compound; symmetry; case; method; remark; result; experiment
Sr3LuFeO6; R-3c; -; PBE+U; -; atomic volume 14 A^3/atom; -
Sc4GaN5; R-3m; -; PET-OMAD-S (machine-learned potential); -; "Hill shear modulus 120.3 GPa; E_Hill 298.8 GPa; elastic modulus C11 391.4 GPa; elastic modulus C12 105.7 GPa; elastic modulus C13 86.23 GPa; elastic modulus C33 401.3 GPa"; -
Al2PAs; Pmn21; -; DFT-PBEsol; -; calculated minimum direct band gap 1.270 eV; -
pyrite-type RuO2; -; -; DFT-PBEsol; -; atomic volume 9 A^3/atom; RuO2 (P42/mnm): volume = 10.45 Å³/atom (diffraction)
Sn2VSe3Te3; P3m1; -; PBE+D3(BJ); -; E_form -0.3 eV/atom; -
HfNb3Si3Ge; Pm; -; MACE-MPA-0 (machine-learned potential); -; E_form -0.6 eV/atom; -
FeCoNi2; Pmm2; -; DFT-PBEsol; -; magnetization M 1.4 μB per atom; -
Fe2CoNiB2 (iron cobalt nickel boride); Fmm2, No. 42; -; RPBE; -; "density of states within about 0.2 eV of the Fermi energy 0.937 states/eV per atom; spin polarization near EF -27.49 %; highest spin moment of any atom 1.684 μ_B"; -
PbGeSi14; P-42m, No. 111; -; PET-MAD-S 1.6 (machine-learned potential); -; atomic volume 21 A^3/atom; -
In3GaAs4; P-43m; -; PET-OMAD-S (machine-learned potential); -; "estimated Vickers hardness (empirical correlation) 4.068 GPa; polycrystalline P-wave velocity 4.072 km s⁻¹; vt (polycrystal) 2.208 km s⁻¹; Debye temperature (elastic) 245.1 K"; -
Nb2C (niobium carbide); P-3m1, No. 164; (0001) in-plane biaxial strain of +1%; MACE-MPA-0 (machine-learned potential); without LO-TO splitting; ω_max(Γ) 535 cm-1; -
IrPtNi6Si8; Pm; -; MACE-MPA-0 (machine-learned potential); -; atomic volume 13 A^3/atom; -